| Formula | Space group | System | Method | Remark | Result | experimental value |
|---|---|---|---|---|---|---|
| SrScCuS3 | No. 63 | - | HSEsol | - | calculated band gap 1.86 eV | band gap 2.24 eV (powder, diffuse reflectance) |
| KMgNiO6I | P312 | +2.4% biaxial strain in the (0001) plane | r²SCAN | - | lattice parameter along the a axis 5.308 Å; unit cell dimension c 6.428 Å; calculated density 3.652 g/cm³; mean nearest-neighbour distance 2.043 Å; minimum first-shell distance around O 1.905 Å; distance from oxygen to the furthest atom in its first coordination sphere 2.113 Å | - |
| Hf2ZrSnTe8 | No. 10 | - | PBE+D3(BJ) | - | N(E) within ~0.4 eV of EF 0.362 states/eV per atom | - |
| ordered In0.5Ga0.5As0.5Sb0.5 | No. 6 | +4.5% shear strain between [100] and [010] | PBE | - | strain energy 4.885 meV atom⁻¹; shear stress 1.190 GPa | - |
| YAl2BN4 | P3m1 | - | PBEsol | - | calculated direct gap Eg,dir 2.036 eV | - |
| GaBNP | No. 156 | - | PBEsol | without LO-TO splitting | ω_max(Γ) 884 cm⁻¹ | - |
| α-TeO2 | - | - | r²SCAN | - | calculated band gap 3.27 eV | band gap 3.69 eV (powder, 295 K, diffuse reflectance) |
| K2PbSnH6 | No. 123 | - | PBEsol | - | calculated band gap 0.00 eV | - |
| NiAs-type CrAs | - | - | r²SCAN | doubtful: it includes the strain energy of another functional's geometry | formation enthalpy -0.34 eV/atom | - |
| Cs2AgTaS4 | No. 70 | +2% uniaxial strain along [001] | PBEsol | - | distance from tantalum to the furthest atom in its first coordination sphere 2.290 Å; mean ε_trans -0.418 % | - |
| Co3S4 | No. 227 | - | PBE | - | formation enthalpy -0.44 eV/atom | formation enthalpy -359.2 kJ/mol (298 K) |
| B1 MgO | - | +0.8% biaxial strain in the (001) plane | PBEsol | without LO-TO splitting | ω_max(Γ) 411 cm⁻¹ | unstrained MgO (rocksalt, Fm-3m): highest zone-centre phonon 396 cm⁻¹ (single crystal, 300 K, infrared spectroscopic ellipsometry) |